Calculated properties

Within DFT-PBEsol, AgCu4NiSn2 [R3m, #160] (P = 4 GPa) is found to have a lattice parameter a of 4.286 angstrom, a lattice parameter c of 21.09 angstrom, a calculated density of 9.771 g/cm³, a mean NN distance of 2.550 angstrom, a distance from nickel to the closest atom in its first coordination shell of 2.467 angstrom and a distance from Ni to its farthest first-shell neighbor of 2.619 angstrom.
Co3Ni2Si10 [Immm, #71] was studied in DFT-r2SCAN, where its lattice parameter a equals 3.764 angstrom, its lattice constant b equals 5.328 angstrom, its lattice parameter c equals 18.86 angstrom, its calculated density equals 5.049 g/cm³, its mean NN distance equals 2.282 angstrom and its distance from nickel to the closest atom in its first coordination shell equals 2.307 angstrom.
Within DFT-PBE, Ru2FeSn [Fm-3m, #225] (remark: doubtful) is found to have a lattice parameter a of 6.226 angstrom and a mean NN distance of 2.696 angstrom. When Ru2FeSn (Fm-3m) is measured, a = 6.2 Å (Heusler, 298 K).
ZrS3 [P21/m] (+1% biaxial strain in the (001) plane) was studied in r2SCAN+D3(BJ), where its lattice parameter a equals 5.188 angstrom, its lattice constant b equals 3.670 angstrom, its lattice parameter c equals 8.941 angstrom, its calculated density equals 3.686 g/cm³, its mean NN distance equals 2.338 angstrom and its distance from sulfur to the closest atom in its first coordination shell equals 2.066 angstrom. In experiments on ZrS3 (P21/m), a = 5.124, b = 3.624, c = 8.98 Å (diffraction, on the paper's own axes). In experiments on unstrained ZrS3 (monoclinic, P21/m), the density is 3.66 g/cm³ (298 K).
Si2CGe [I-42d, #122] (biaxially strained by -1% in the (001) plane) was studied in DFT-r2SCAN, where its lattice parameter a equals 4.921 angstrom, its lattice parameter c equals 9.715 angstrom, its calculated density equals 3.975 g/cm³, its mean NN distance equals 2.041 angstrom, its distance from carbon to the closest atom in its first coordination shell equals 1.941 angstrom and its distance from C to its farthest first-shell neighbor equals 1.941 angstrom.
Zr2Nb6C3N5 [P3m1, #156] (biaxially strained by +1.5% in the (0001) plane) was studied in DFT-PBE, where its lattice parameter a equals 3.118 angstrom, its lattice parameter c equals 22.69 angstrom, its calculated density equals 7.352 g/cm³, its mean NN distance equals 2.278 angstrom, its distance from niobium to the closest atom in its first coordination shell equals 2.250 angstrom and its distance from Nb to its farthest first-shell neighbor equals 2.306 angstrom.
BaSrZr2O6 [P4/mmm, #123] was studied in DFT-r2SCAN, where its lattice parameter a equals 5.910 angstrom, its lattice parameter c equals 4.177 angstrom, its calculated density equals 5.729 g/cm³, its mean NN distance equals 2.261 angstrom, its distance from zirconium to the closest atom in its first coordination shell equals 2.088 angstrom and its distance from Zr to its farthest first-shell neighbor equals 2.090 angstrom.
ZnGeN2 (zinc germanium nitride) [P3m1, #156] was studied in DFT-PBE, where its lattice parameter a equals 3.214 angstrom, its lattice parameter c equals 5.358 angstrom, its calculated density equals 5.751 g/cm³, its mean NN distance equals 1.893 angstrom, its distance from zinc to the closest atom in its first coordination shell equals 1.987 angstrom and its distance from Zn to its farthest first-shell neighbor equals 2.116 angstrom.
Within DFT-PBEsol, a two-dimensional structure of GeSb2Te4 (GST124) is found to have a lattice parameter a of 4.191 angstrom, a mean NN distance of 2.951 angstrom and an out-of-plane distance between the outermost atoms of 10.93 angstrom.
Li2NbBiO6 [R-3] (+1.6% biaxial strain in the (0001) plane) was studied in DFT-PBEsol, where its lattice parameter a equals 5.294 angstrom, its lattice parameter c equals 14.10 angstrom, its calculated density equals 5.994 g/cm³, its mean NN distance equals 1.994 angstrom, its distance from lithium to the closest atom in its first coordination shell equals 1.981 angstrom and its distance from Li to its farthest first-shell neighbor equals 1.981 angstrom.
Within DFT-PBEsol, HfZrO4 (HZO) [Cmmm, #65] (biaxially strained by -1% in the (001) plane) is found to have a lattice parameter a of 6.759 angstrom, a lattice constant b of 6.773 angstrom, a lattice parameter c of 3.242 angstrom, a calculated density of 7.467 g/cm³, a mean NN distance of 2.069 angstrom and a distance from oxygen to the closest atom in its first coordination shell of 2.057 angstrom.
CsSnIBr2 perovskite [P4/mmm, #123] (uniaxial strain ε = +2% along [110]) was studied in DFT-r2SCAN, where its lattice parameter a equals 5.873 angstrom, its lattice parameter c equals 6.252 angstrom, its calculated density equals 4.148 g/cm³, its mean NN distance equals 3.205 angstrom, its distance from tin to the closest atom in its first coordination shell equals 2.936 angstrom and its distance from Sn to its farthest first-shell neighbor equals 3.126 angstrom.
ZrWTe8 [P422, #89] (uniaxial strain ε = +1.6% along [110]) was studied in DFT-PBEsol, where its lattice parameter a equals 6.518 angstrom, its lattice parameter c equals 6.861 angstrom, its calculated density equals 7.385 g/cm³, its mean NN distance equals 2.842 angstrom, its distance from tungsten to the closest atom in its first coordination shell equals 2.830 angstrom and its distance from W to its farthest first-shell neighbor equals 2.833 angstrom.
SrCuP [P6_3/mmc, #194] was studied in DFT-PBE, where its lattice parameter a equals 4.133 angstrom, its lattice parameter c equals 8.557 angstrom, its calculated density equals 4.780 g/cm³ and its mean NN distance equals 2.659 angstrom. Experimentally, it has a = 4.146, c = 8.376 Å (X-ray diffraction).
Within DFT-PBEsol, a two-dimensional structure of BiSbSeTe2 is found to have a lattice parameter a of 4.203 angstrom, a mean NN distance of 2.992 angstrom and an out-of-plane distance between the outermost atoms of 7.115 angstrom.
Within PBE+D3(BJ), MoReS2Te2 [P-6m2, #187] is found to have a lattice parameter a of 3.367 angstrom, a lattice parameter c of 12.61 angstrom, a calculated density of 8.066 g/cm³ and a mean NN distance of 2.549 angstrom.
Within DFT-PBEsol, WMoN2 [Imm2] (-1% uniaxial strain along [010]) is found to have a lattice parameter a of 2.840 angstrom, a lattice constant b of 11.27 angstrom, a lattice parameter c of 4.921 angstrom, a calculated density of 12.98 g/cm³, a mean NN distance of 2.157 angstrom and a distance from nitrogen to the closest atom in its first coordination shell of 2.153 angstrom.
Sr2CaTi3O9 [P4/mmm, #123] (P = 4.5 GPa) was studied in DFT-PBEsol, where its lattice parameter a equals 3.850 angstrom, its lattice parameter c equals 11.54 angstrom, its calculated density equals 4.881 g/cm³, its mean NN distance equals 2.078 angstrom, its distance from strontium to the closest atom in its first coordination shell equals 2.722 angstrom and its distance from Sr to its farthest first-shell neighbor equals 2.744 angstrom.
NiCuIn [P3m1, #156] was studied in DFT-PBEsol, where its lattice parameter a equals 4.256 angstrom, its lattice parameter c equals 5.278 angstrom, its calculated density equals 9.507 g/cm³ and its mean NN distance equals 2.573 angstrom.
Within DFT-PBEsol, Nb4CN3 [P-3m1, #164] (uniaxial strain ε = +1.5% along [0001]) is found to have a lattice parameter a of 3.045 angstrom, a lattice parameter c of 10.80 angstrom, a calculated density of 8.150 g/cm³, a mean NN distance of 2.186 angstrom, a distance from nitrogen to the closest atom in its first coordination shell of 2.193 angstrom and a distance from N to its farthest first-shell neighbor of 2.296 angstrom.
ScAg2FeF7 [Imma] was studied in PBE+U, where its lattice parameter a equals 7.574 angstrom, its lattice constant b equals 10.95 angstrom and its lattice parameter c equals 7.970 angstrom.
SnGe9Si6 [P3m1, #156] (biaxially strained by -1.2% in the (0001) plane) was studied in DFT-PBE, where its lattice parameter a equals 3.976 angstrom, its lattice parameter c equals 26.60 angstrom, its calculated density equals 4.291 g/cm³, its mean NN distance equals 2.438 angstrom, its distance from tin to the closest atom in its first coordination shell equals 2.557 angstrom and its distance from Sn to its farthest first-shell neighbor equals 2.623 angstrom.
FeB-type titanium monosilicide (uniaxial strain ε = +2% along [001]) was studied in DFT-r2SCAN, where its lattice parameter a equals 6.479 angstrom, its lattice constant b equals 3.621 angstrom, its lattice parameter c equals 5.091 angstrom, its calculated density equals 4.224 g/cm³, its mean NN distance equals 2.484 angstrom and its distance from silicon to the closest atom in its first coordination shell equals 2.396 angstrom. When TiSi (Pnma) is measured, a = 6.55, b = 3.64, c = 4.99 Å (published cell of synthetic TiSi, on the paper's own axes). When unstrained TiSi (orthorhombic, Pnma) is measured, the density is 4.34 g/cm³ (printed as specific gravity).
Within PBE+D3(BJ), VW2NbS8 [Pmm2, #25] (biaxially strained by -1.6% in the (010) plane) is found to have a lattice parameter a of 3.140 angstrom, a lattice constant b of 11.99 angstrom, a lattice parameter c of 5.431 angstrom, a calculated density of 6.235 g/cm³, a mean NN distance of 2.382 angstrom and a distance from sulfur to the closest atom in its first coordination shell of 2.349 angstrom.
Within DFT-PBE, Ti11Cr2In3 [Pmm2, #25] is found to have a lattice parameter a of 4.699 angstrom, a lattice constant b of 6.064 angstrom and a lattice parameter c of 9.796 angstrom.
Within DFT-PBE, Ag2TaNbO6 [R3, #146] (biaxially strained by -2% in the (0001) plane) is found to have a lattice parameter a of 5.458 angstrom, a lattice parameter c of 14.26 angstrom, a calculated density of 7.929 g/cm³, a mean NN distance of 2.021 angstrom, a distance from niobium to the closest atom in its first coordination shell of 1.930 angstrom and a distance from Nb to its farthest first-shell neighbor of 2.086 angstrom.
tetragonal lead titanate (biaxially strained by +0.5% in the (001) plane) was studied in DFT-PBE, where its lattice parameter a equals 3.861 angstrom, its lattice parameter c equals 4.710 angstrom, its calculated density equals 7.168 g/cm³, its mean NN distance equals 1.995 angstrom, its distance from lead to the closest atom in its first coordination shell equals 2.491 angstrom and its distance from Pb to its farthest first-shell neighbor equals 2.491 angstrom. When unstrained PbTiO3 (P4mm) is measured, the density is 7.9 g/cm³ (single crystal). When unstrained PbTiO3 (tetragonal perovskite, P4mm) is measured, a = 3.899, c = 4.153 Å (298 K).
Within PBE+D3(BJ), TiReSe4 [P-6m2] (at 0.5 GPa) is found to have a lattice parameter a of 3.388 angstrom, a lattice parameter c of 12.10 angstrom, a calculated density of 7.590 g/cm³, a mean NN distance of 2.531 angstrom, a distance from rhenium to the closest atom in its first coordination shell of 2.521 angstrom and a distance from Re to its farthest first-shell neighbor of 2.521 angstrom.
Within PBE+D3(BJ), AlB3N4 [P-6m2, #187] is found to have a lattice parameter a of 2.710 angstrom, a lattice parameter c of 13.41 angstrom, a calculated density of 2.248 g/cm³ and a mean NN distance of 1.564 angstrom.
Within DFT-PBE, Pb2TiSnO6 [Pmm2, #25] (biaxially strained by -1.5% in the (100) plane) is found to have a lattice parameter a of 4.081 angstrom, a lattice constant b of 7.883 angstrom, a lattice parameter c of 4.213 angstrom, a calculated density of 8.295 g/cm³, a mean NN distance of 2.060 angstrom and a distance from tin to the closest atom in its first coordination shell of 2.025 angstrom.
Within DFT-PBE, hexagonal tungsten carbide [P-6m2, #187] (biaxially strained by -1% in the (0001) plane) is found to have a lattice parameter a of 2.895 angstrom, a lattice parameter c of 2.860 angstrom, a calculated density of 15.66 g/cm³, a mean NN distance of 2.200 angstrom, a distance from tungsten to the closest atom in its first coordination shell of 2.200 angstrom and a distance from W to its farthest first-shell neighbor of 2.200 angstrom. In the lab, unstrained WC (P-6m2) shows a density of 15.8 g/cm³ (ceramic, sintered). In the lab, unstrained WC (WC type, P-6m2) shows a = 2.906, c = 2.837 Å.
PdNiSi2 [P2_1/m, #11] (biaxially strained by +1% in the (001) plane) was studied in DFT-PBE, where its lattice parameter a equals 5.473 angstrom, its lattice constant b equals 3.447 angstrom, its lattice parameter c equals 5.862 angstrom, its calculated density equals 6.647 g/cm³, its mean NN distance equals 2.354 angstrom and its distance from palladium to the closest atom in its first coordination shell equals 2.452 angstrom.